rhombohedral PbHgSeTe (R3m), at a pressure of 1 GPa; PET-OMAD-S (machine-learned potential); volume per atom 27.1 Å³/atom
rhombohedral RbCd₄As₃ (R3̄m), biaxial ε∥ = +2%, (0001) plane; PBE; perpendicular strain ε⊥ along the (0001) normal -1.434 %
orthorhombic Pb₄Zr₂Sb₂O₁₃ (Imm2), at a pressure of 3 GPa; PBEsol; electron effective mass m* 0.35 mₑ
NbRu4MoC6 (P-6m2), +3% uniaxial strain along [0001]; MACE-MPA-0 (machine-learned potential); volume per atom 10.2 Å³/atom
monoclinic BiSb₃Se₂Te₄ (Cm), uniaxial strain ε = +0.75% along [010]; PBE+D3(BJ); distance from Sb to its farthest first-shell neighbor 3.125 Å; mean lateral strain ε_lat -0.247 %
tetragonal LiBeAs (P4/nmm), under uniaxial strain of +2% in the [100] direction, other dimensions fixed; WC; calculated Eg 0.95 eV
monoclinic PtNiGe (Pm), uniaxial strain ε = -1% along [001]; PBEsol; distance from Pt to its farthest first-shell neighbor 2.943 Å; mean lateral strain ε_lat 0.449 %
trigonal PdPtSbSn (P3m1); PET-OMAD-S (machine-learned potential); volume per atom 20.1 Å³/atom
cubic LaOs₄Bi₁₂ (Im3̄); PET-MAD-S 1.6 (machine-learned potential); volume per atom 27.1 Å³/atom
Pb2TiSnO6 (P4/mmm); PBEsol; electron effective mass m* 0.29 mₑ
CsCr2O6 (Fd-3m); PET-OMat-S (machine-learned potential) (remark: without LO-TO splitting); ω_max(Γ) 520 cm^-1
trigonal Fe₅NiTe₆ (P3̄m1); PET-OMat-S (machine-learned potential); volume per atom 18.3 Å³/atom
tetragonal AgCuIn₄ (I422); MACE-MPA-0 (machine-learned potential); G_Hill 11.93 GPa; E_VRH 33.33 GPa; elastic stiffness coefficient c11 73.26 GPa; elastic stiffness coefficient c12 46.88 GPa; elastic stiffness coefficient c13 41.85 GPa; elastic stiffness coefficient c33 75.36 GPa
trigonal AlB₂P₂Sb (P3m1), at a pressure of 5 GPa; PBEsol; calculated minimum direct energy gap 0.607 eV
cubic perovskite BaZrO₃, P4mm before relaxation; PBE; ΔEf -3.28 eV/atom [expt.: formation enthalpy -1779 kJ/mol, or -3.688 eV/atom (cubic perovskite, powder, 298.15 K, bomb calorimetry)]
monoclinic In₄O₄SeTe (C2/m); MACE-MPA-0 (machine-learned potential); min. optical phonon freq. at Γ (imag. as negative) -46.27 cm^-1
tetragonal PbAl₂ZrO₆ (P4/mmm), at a pressure of 16 GPa; HSE06; calculated Eg 2.85 eV
Li2SrSiO4 (P3121), at 5 GPa; PBEsol; change in cell volume -4.646 %
orthorhombic Mg₄SSe₂Te (Amm2); HSE06@PBE; calculated minimum direct energy gap 2.642 eV
tetragonal Hf₄ZrN₅ (I4/mmm), biaxial ε∥ = -1%, (001) plane; r2SCAN; DOS within ~0.2 eV of EF 0.288 states/eV per atom; strain energy 5.005 meV atom⁻¹; mean in-plane stress (negative in compression) -7.091 GPa
rhombohedral Ga₄AlSb₅ (R3m); PET-MAD-S 1.6 (machine-learned potential); elastic stiffness coefficient c44 24.63 GPa; Poisson's ratio (Voigt–Reuss–Hill average) 0.262; Vickers hardness predicted by an empirical model 4.204 GPa; polycrystalline longitudinal elastic wave velocity vl 4.063 km/s; polycrystalline shear wave velocity 2.307 km/s; elastic-constant Debye temperature TD 248.5 K
monoclinic ZrMnAu (C2/m), biaxial ε∥ = -3%, (010) plane; PBEsol; DOS within ~0.2 eV of EF 0.921 states/eV per atom; electron spin polarization in an energy window around EF -4.21 %; maximum site-projected spin moment 3.131 μ_B; strain energy 11.20 meV atom⁻¹; mean in-plane stress (negative in compression) -2.866 GPa
β-GaSe (P63/mmc); PBE+D3(BJ); a-axis length 3.777 Å; c 15.97 Å; mass density 5.006 g/cm^3; average distance from each atom to its closest neighbor 2.467 Å [expt.: a = 3.75 Å (β), density 5.03 g/cm³ (hexagonal)]
HgZn2Sn3P6 (P-4m2), -1% biaxial strain in the (110) plane; PBE; strain energy 1.408 meV atom⁻¹; mean in-plane stress (negative in compression) -0.931 GPa